formula	space group	case	theory	remark	result	experiment
Pt2SSe	P-4m2, #115	-	MN12-SX	-	calculated minimum direct band gap 1.815 eV	-
InGaAl2P4 (indium gallium aluminum phosphide)	I-4, #82	-	DFT-LDA	-	calculated minimum direct band gap 1.562 eV	-
Mg3Zn2HgS6 (magnesium zinc mercury sulfide)	P3m1, #156	-	vdW-DF	-	calculated minimum direct band gap 1.499 eV	-
AlAs3Ga3P	Pmm2, #25	+1% biaxial strain in the (001) plane	DFT (PBEsol)	-	calculated minimum direct band gap 0.919 eV	-
CaZn3O4 (calcium zinc oxide)	R-3m, #166	-	HSE06 hybrid DFT	-	calculated minimum direct band gap 3.373 eV	-
chalcopyrite-type ZGP	-	+0.5% biaxial strain in the (110) plane	r2SCAN meta-GGA	-	calculated minimum direct band gap 1.661 eV	unstrained ZnGeP2 (chalcopyrite, I-42d): smallest direct gap = 2.34 eV (298 K, at Gamma)
Al4AsP2Sb	Pmm2, #25	-	WC	-	calculated minimum direct band gap 0.630 eV	-
ScHfTaO6 (scandium hafnium tantalum oxide)	P4_2nm, #102	+4.5% uniaxial strain along [100]	evGW0@r2SCAN	-	calculated minimum direct band gap 5.534 eV	-
Al3Ga2As5 (aluminum gallium arsenide)	R3m, #160	-	HSE06 hybrid DFT	-	calculated minimum direct band gap 1.898 eV	-
As5Ga6InSb2	Imm2, #44	-1% biaxial strain in the (001) plane	HSEsol	-	calculated minimum direct band gap 0.601 eV; energy difference ΔE with respect to the unstrained lattice 1.748 meV per atom; mean in-plane stress (negative in compression) -1.153 GPa	-
KTlSeS	Ima2	+2.25% uniaxial strain along [010]	HISS+SOC	-	calculated minimum direct band gap 2.389 eV	-
CdZn3TeSSe2	Amm2	-	MGGAC	-	calculated minimum direct band gap 1.110 eV	-
KHg2InSe4 (potassium mercury indium selenide)	I222, #23	-	PBEsol+D3	-	calculated minimum direct band gap 0.960 eV	-
strontium pyroantimonate	Imma, #74	-	HSE06 hybrid DFT	-	calculated minimum direct band gap 3.641 eV	-
SSe2Te3Zn6	P3m1, #156	-	PBEsol+U	-	calculated minimum direct band gap 0.678 eV	-
AlAs2In3Sb2	P3m1, #156	-	HSE12+SOC	doubtful: the gap is so narrow that the bands may be crossed or inverted	calculated minimum direct band gap 0.115 eV	-
B3NP2	P3m1, #156	-	HSEsol	-	calculated minimum direct band gap 1.932 eV	-
delafossite silver aluminum oxide	R-3m, #166	-	HSE06 hybrid DFT	-	calculated minimum direct band gap 4.207 eV	-
Rb2AuH5 (rubidium gold hydride)	I4mm, #107	+3.6% biaxial strain in the (001) plane	DFT (PBEsol)	-	calculated minimum direct band gap 1.699 eV	-
HgIn4SSb4	R3m, #160	-	PBE0	-	calculated minimum direct band gap 0.744 eV	-
stannite-type CZTSe	-	-	HSE03	-	calculated minimum direct band gap 0.446 eV	Cu2ZnSnSe4 (I-4): band gap = 1.0 eV (direct)
AlN	F-43m	-1% biaxial strain in the (001) plane	evGW0@r2SCAN	-	calculated minimum direct band gap 6.503 eV	AlN (F-43m): smallest direct gap = 5.93 eV (film, spectroscopic ellipsometry)
CdMg2S2Se	R3m, #160	-	GW (G0W0@r2SCAN)	-	calculated minimum direct band gap 3.001 eV	-
La2S2Te	Immm, #71	-	HSE06 hybrid DFT	-	calculated minimum direct band gap 3.019 eV	-
SSr2Te	R-3m, #166	-	vdW-DF2	-	calculated minimum direct band gap 2.516 eV	-
CuZnAlSe3 (copper zinc aluminum selenide)	Cm, #8	-	HISS	-	calculated minimum direct band gap 2.339 eV	-
bixbyite In2O3	Ia-3	+2.4% biaxial strain in the (001) plane	HSE12s	-	calculated minimum direct band gap 2.717 eV	unstrained In2O3 (cubic, Ia-3): band gap = 2.8 eV (direct)
Cl6CsLiTe	P312, #149	-	revPBE0	-	calculated minimum direct band gap 4.669 eV	-
BIn2N5Sc2	R3m, #160	-	HSE06 hybrid DFT	-	calculated minimum direct band gap 2.768 eV	-
CsO2Sb	C2/c, #15	-	DFT-LDA	-	calculated minimum direct band gap 2.300 eV	-
cubic Ca2Sn	Fm-3m	-2% uniaxial strain along [001]	DD-RSH-CAM	-	calculated minimum direct band gap 1.065 eV	unstrained Ca2Sn (PbCl2 type, Pnma): band gap = 0.9 eV
Ba4Zn2Sb3P	Cm	on the lattice of Ba4Zn2As3P	HSE06 hybrid DFT	-	calculated minimum direct band gap 0.806 eV	-